Simulation summary

| Crystal | Symmetry | System | Functional | Remark | Result | measured |
|---|---|---|---|---|---|---|
| Cu$_2$Gd$_2$O$_{10}$Sm$_2$Ti | P2$_1$, #4 | - | r2SCAN+U | 4f moments left out | magnetic moment 0.00 μB/atom | - |
| F$_6$Fe$_2$V | P4$_2$/mnm, #136 | - | r2SCAN+U | - | magnetic moment 0.00 μB/atom | - |
| IrOs$_2$Zr$_6$ | I4/mmm, #139 | - | r²SCAN | - | density 10.76 g/cm³; energy above competing phases 67 meV/atom; cohesive energy 6.83 eV/atom; states at Fermi level 0.83 per eV per atom | - |
| Al$_2$GeN$_4$Zn | I$\bar{4}$2m, #121 | temperature: 300 | r²SCAN | - | lattice thermal conductivity along c at 300 K by the Boltzmann equation in r2SCAN 74.62 W/(m K) | - |
| B$_2$BeMgO$_7$Si | R3, #146 | - | r²SCAN | - | volume 10.7 Å³/atom | - |
| BeO$_3$Si | Ibam, #72 | - | HSE | - | magnetic moment 0.00 μB/atom | - |
| AlBe$_2$F$_{14}$H$_4$InNNa$_2$Tl$_3$ | P1, #1 | - | r²SCAN | - | formation energy -2.51 eV/atom | - |
| PtO2 | Cmce | temperature: 600, bands: hse06, doping: 21 | Boltzmann transport with scattering in proportion to the density of states (r2SCAN's bands fitted to HSE06's, with spin-orbit coupling) | - | Seebeck coefficient with 10²¹ electrons per cm³ at 600 K, with scattering in proportion to the density of states -111 μV/K; Seebeck coefficient with 10²¹ holes per cm³ at 600 K, with scattering in proportion to the density of states 289 μV/K | - |
| cobalt(II) telluride | P6$_3$/mmc, #194 | (11$\bar{2}$2)-oriented surface | r²SCAN | - | work function 4.69 eV | - |
| H$_6$PdSr | F$\bar{4}$3m, #216 | - | HSE | - | computed band gap 3.89 eV | - |
| C8F | P-6m2 | - | r²SCAN | - | bulk modulus 141 GPa | - |
| As$_{11}$Si$_3$ | Pm, #6 | - | r2SCAN+rVV10 | - | computed band gap 0.65 eV | - |
| Ag2Ru3Te6S | Pmn21 | - | r2SCAN+rVV10 | - | formation energy -0.26 eV/atom | - |
| A15 triniobium aluminide | - | - | r²SCAN | - | bulk modulus 168 GPa | bulk modulus = 177 GPa (powder) |
| NiO$_8$Zn$_7$ | R3m, #160 | temperature: 300 | r2SCAN+U | - | share of the heat-carrying phonons' scattering that is by four-phonon collisions at 300 K by the Boltzmann equation in r2SCAN+U 9.2 %; free path beyond which half of the heat is carried at 300 K by the Boltzmann equation in r2SCAN+U 4.9 nm; rise in the lattice thermal conductivity in r2SCAN+U at 300 K with one isotope of each element 3.0 % | - |
| Cu4S5 | I-42m | - | r2SCAN+rVV10 | - | density 4.98 g/cm³; energy above competing phases 148 meV/atom; cohesive energy 3.66 eV/atom; states at Fermi level 0.71 per eV per atom | - |